DFT results

ZrSc2CaO6 (R32, no. 155) | DFT (PBEsol) | hole effective mass (harmonic mean over directions): 0.783 mₑ
rock-salt BaS (Fm-3m, no. 225) | DFT (PBE) | volume per atom: 33.4 A^3/atom [experiment: volume = 32.58 Å³/atom (diffraction)]
Al3In2As5 (R3m, no. 160) | rSCAN | hole effective mass (harmonic mean over directions): 0.219 mₑ
Zr3N2O3 (Cmc21) | DFT (r2SCAN) | a-axis length: 3.967 Å | lattice constant b: 10.75 Å | lattice constant c: 10.80 Å | volumetric mass density: 5.044 g/cm³ | mean distance to the closest neighbouring atom: 2.079 Å | d_min(N–first shell): 2.049 Å
Sn2Cu3La (P6/mmm, no. 191) | DFT (PBE) | volumetric mass density: 7.673 g/cm³ | mean distance to the closest neighbouring atom: 2.794 Å | a-axis length: 5.829 Å | lattice constant c: 4.170 Å | ⟨dNN⟩ (Cu site, 8-fold coordination): 2.797 Å
Ge2V2Te5 (P-3m1, no. 164) | HSEsol | net magnetization: 0.45 μB per atom
L12 Pb3La | rev-vdW-DF2 (remark: doubtful) | mean Fermi velocity ⟨vF⟩: 5.650 10⁵ m/s
AlInS3 (P63/mmc, no. 194) | PBE0@PBE | calculated band-gap energy: 2.85 eV